{"formula": "rhombohedral Sc2CF2", "sg": "R-3m, #166", "case": "+1.5% isotropic strain within the (0001) plane", "xc": "mBJ", "calculated smallest direct gap [eV]": 2.584}
{"formula": "Ta4W5", "sg": "P-3m1", "xc": "DFT-PBEsol", "elastic constant C33 [GPa]": 409.2, "elastic constant C44 [GPa]": 111.9, "Poisson's ratio (Hill average)": 0.331, "longitudinal speed of sound in a polycrystal [km/s]": 4.689, "transverse speed of sound in a polycrystal [km/s]": 2.359, "elastic Debye temperature [K]": 309.8}
{"formula": "tetragonal Cu2Sc2Ba3O5Se2", "sg": "I4/mmm, #139", "xc": "hybrid DFT (HSE06)", "lowest optical phonon at the zone centre (negative if imaginary) [cm⁻¹]": 48.97}
{"formula": "β-TiAl2O5", "sg": "Cmcm, #63", "case": "+1.5% isotropic strain within the (100) plane", "xc": "DFT-PBEsol", "energy relative to the unstrained cell [meV/atom]": 3.795, "mean in-plane stress, positive in tension [GPa]": 3.859}
{"formula": "monoclinic V2MgO6", "sg": "C2/m, #12", "case": "-1.6% isotropic strain within the (001) plane", "xc": "PBEsol+U", "remark": "doubtful: this method may have relaxed the cell to another structure than the given one", "calculated smallest direct gap [eV]": 3.040}
{"formula": "In2Te3", "sg": "P21/m", "experiment": "In2Te3 (F-43m): smallest direct gap 1.14 eV (298 K)", "xc": "vdW-DF", "calculated smallest direct gap [eV]": 0.262}
{"formula": "cubic Ir7Ru", "sg": "Fm-3m, #225", "xc": "hybrid DFT (HSE06)", "longitudinal speed of sound in a polycrystal [km/s]": 5.952, "transverse speed of sound in a polycrystal [km/s]": 3.595, "elastic Debye temperature [K]": 492.2}
{"formula": "tetragonal Ag2MgBaTe2F2", "sg": "P4mm, #99", "xc": "DFT (r2SCAN)", "energy of formation [eV/atom]": -1.76}
{"formula": "SrPdZnGa", "sg": "Cm", "xc": "PET-MAD-S 1.6 (machine-learned potential)", "volume [Å³/atom]": 22.7}
{"formula": "L12 Rh3Nb", "case": "+3% isotropic strain within the (110) plane", "experiment": "unstrained Rh3Nb (Pm-3m): volume 14.43 Å³/atom (diffraction)", "xc": "PET-OMat-S (machine-learned potential)", "volume [Å³/atom]": 15.5}
{"formula": "monoclinic SnTiHf2Se8", "sg": "C2/m, #12", "xc": "rVV10", "volume [Å³/atom]": 25.5}
{"formula": "orthorhombic Al4Ga2N3As3", "sg": "Pmm2, #25", "xc": "hybrid DFT (HSE06)", "remark": "without LO-TO splitting", "top optical phonon [cm-1]": 626}
{"formula": "orthorhombic PbGe5", "sg": "Imm2, #44", "xc": "WC", "density of states within about 0.2 eV of the Fermi level [states/eV per atom]": 0.092}
{"formula": "orthorhombic LuSeF", "sg": "Cmcm, #63", "xc": "DFT-PBEsol", "energy of formation [eV/atom]": -2.78}
{"formula": "LaAg2Al2", "sg": "I4/mmm", "case": "+1.5% biaxial strain in the (110) plane", "xc": "PET-MAD-S 1.6 (machine-learned potential)", "remark": "doubtful: it relaxed to a cell whose proportions differ from the given one's by over 8%", "lowest optical phonon at the zone centre (negative if imaginary) [cm⁻¹]": 78.93}
{"formula": "tetragonal RhYSi", "sg": "P4/nmm, #129", "xc": "DFT-PBEsol", "density of states within about 0.4 eV of the Fermi level [states/eV per atom]": 0.652}